DFT-PBEsol run on hexagonal molybdenum dinitride in P-6m2, biaxial ε_∥ = +2.25%, (0001) plane finished: atomic volume = 9.7 A^3/atom
PET-OMat-S (machine-learned potential) run on triclinic BiAg2NaBr4Cl2 in P1 finished: G_VRH = 5.01 GPa, Hill-averaged Young's modulus = 13.38 GPa, highest Γ-point phonon frequency of the simulation cell = 209.2 cm-1, enthalpy of mixing ΔH_mix from the R3 end members NaAg2BiBr6 and NaAg2BiCl6 = -1.291 meV per atom, VRH Poisson's ratio = 0.335, polycrystalline longitudinal sound velocity = 2.094 km/s
WC run on scheelite-type BaWO4 in I41/a finished: atomic volume = 16.6 A^3/atom
MS0 run on tetragonal HgMn4SeTe4 in I-4, in the unit cell of Cd4HgSeTe4 finished: maximum local spin moment = 4.526 Bohr magnetons
DD-r²SCANH run on monoclinic ZnAg2GeS3Te in Cm finished: calculated lowest direct band-gap energy E_dir = 1.248 eV
MACE-MPA-0 (machine-learned potential) run on NiSiO3 in R-3 (remark: without LO-TO splitting) finished: maximum zone-center phonon frequency (no LO-TO splitting) = 763 cm-1
DFT-HSE06 run on trigonal B3GaAs4 in P3m1 (remark: doubtful: it includes the strain energy of another functional's geometry) finished: formation enthalpy = -0.02 eV per atom
MACE-MPA-0 (machine-learned potential) run on Sr4SbPBr2 in I-4m2, at 1 GPa finished: atomic volume = 33.8 A^3/atom
DFT-HSE06 run on tetragonal Al3In2P5 in I-4m2, in the unit cell of In2Al3As5 finished: calculated energy gap = 2.06 eV
DFT-HSE06 run on Zn2Ge2P3Sb in C2, on the lattice of Zn2Ge2P3As finished: calculated energy gap = 1.47 eV
PET-OMat-S (machine-learned potential) run on hexagonal Y2MgN in P6_3/mmc finished: formation enthalpy = -0.86 eV per atom
BEEF-vdW run on Pd2Au8InSn in P-1 finished: atomic volume = 18.8 A^3/atom
MACE-MPA-0 (machine-learned potential) run on HfNi4 in I4/m (remark: without LO-TO splitting) finished: maximum zone-center phonon frequency (no LO-TO splitting) = 193 cm-1
PET-OMat-S (machine-learned potential) run on orthorhombic AlIrRuTa in Pmmm finished: lowest Γ-point phonon frequency excluding acoustic modes (imaginary reported as negative) = 86.25 cm-1
DFT-r2SCAN run on rhombohedral NaH3N3C3O3Cl in R3m, biaxial ε_∥ = -0.75%, (0001) plane finished: strain along the (0001) plane normal = 0.806 %
PET-OMAD-S (machine-learned potential) run on TiNbNi2Zn2 in P-3m1, at 10 GPa finished: atomic volume = 12.5 A^3/atom
DFT-PBEsol run on rhombohedral Al3ScInN5 in R3m, +2.4% strain along the [0001] axis, no transverse cell relaxation (remark: without LO-TO splitting) finished: maximum zone-center phonon frequency (no LO-TO splitting) = 772 cm-1
DFT (LDA) run on YNi3Zn2 in P6/mmm finished: atomic volume = 13.7 A^3/atom
DFT-PBEsol run on monoclinic La3KCs2Te6 in C2/m (remark: doubtful) finished: electron effective mass = 0.54 m₀
DFT-HSE06 run on trigonal MoSiGe in P3_212, biaxial ε_∥ = +0.75%, (0001) plane finished: calculated lowest direct band-gap energy E_dir = 0.900 eV, strain energy = 1.911 meV per atom, mean in-plane stress (negative in compression) = 2.866 GPa
DFT-PBEsol run on BaAu2SnS2Se2 in C2 finished: atomic volume = 26.7 A^3/atom
DFT (LDA) run on bcc molybdenum, under uniaxial strain of +0.5% in the [110] direction finished: atomic volume = 15.1 A^3/atom; vs measured: unstrained Mo (Im-3m): volume 15.58 Å³/atom (diffraction)
DSH run on trigonal Sn3Ge2S10 in P-3m1, biaxial ε_∥ = -0.8%, (0001) plane finished: calculated energy gap = 1.82 eV
HSEsol+SOC run on tetragonal Al2PtMo in P4/mmm, -3% biaxial (001) strain at constant perpendicular cell length finished: lowest Γ-point phonon frequency excluding acoustic modes (imaginary reported as negative) = 121.0 cm-1
DFT-r2SCAN run on monoclinic SnGe2S6 in C2/c finished: electron effective mass = 0.49 m₀
DFT-HSE06 run on tetragonal VTaSi2P2 in P4mm, in the unit cell of TaVSi2As2 finished: lowest Γ-point phonon frequency excluding acoustic modes (imaginary reported as negative) = 125.8 cm-1
DFT-HSE06 run on hexagonal Nb4TaTiN6 in P-6m2 finished: calculated energy gap = 0.00 eV
HLE16 run on tetragonal Li4Rb2KCsTe4 in I4mm, biaxial ε_∥ = -1.5%, (001) plane finished: mean high-frequency relative permittivity = 3.573, orientationally averaged refractive index in the long-wavelength limit = 1.890, signed birefringence (n_ε − n_ω) = -0.074
DFT-r2SCAN run on monoclinic Ga2Au3CuCa4 in Cm finished: atomic volume = 22.4 A^3/atom
DFT (LDA) run on hexagonal SnSTe in P6_3mc, under uniaxial strain of +2% in the [1-100] direction (remark: doubtful: it relaxed to a cell whose proportions differ from the given one's by over 8%) finished: strain energy = 1.583 meV per atom, uniaxial stress (tension positive) = 1.033 GPa
DFT-HSE06 run on Cr2SnGe3 in Amm2 finished: formation enthalpy = 0.54 eV per atom
PET-OMAD-S (machine-learned potential) run on MgRhCuGa in F-43m finished: bulk modulus K = 130 GPa